Calculated properties

* Ta2RuAl (Immm), on the lattice of Mo2RuAl: DFT (r2SCAN) electron-phonon resistivity at 300 K 18 uOhm cm
* Sc₄SnN₂S (P6̄m2): hybrid DFT (HSE06) volume per atom 16 Å^3/atom
* Ag3AuSe2 (R32): r2SCAN+D4 formation enthalpy -0.1 eV atom⁻¹ [experiment: Ag3AuSe2 (I4132): formation enthalpy -77.17 kJ/mol, or -0.1333 eV/atom (powder, 298.15 K, EMF of solid-state galvanic cells)]
* Tl₂BiAsTe₄ (P2/m): DFT (PBEsol) G_Hill 21.45 GPa, VRH Young's modulus 53.95 GPa, Hill-averaged Poisson ratio 0.258, vL (polycrystal) 2.888 km s⁻¹, polycrystalline shear wave velocity 1.650 km s⁻¹, Debye characteristic temperature from elastic data 172.5 K
* NbRu2Al (Fm-3m): DFT (PBEsol) min. optical phonon freq. at Γ (imag. as negative) 203.4 1/cm
* RaPdCl₆ (R3̄m): optB86b-vdW calculated energy gap 0.6 eV
* ZnCd₂C₃N₆ (C2/m), under 16 GPa: DFT (PBEsol) calculated energy gap 1.9 eV
* PbSi₃CGe₃ (Amm2): HISS min. optical phonon freq. at Γ (imag. as negative) 55.70 1/cm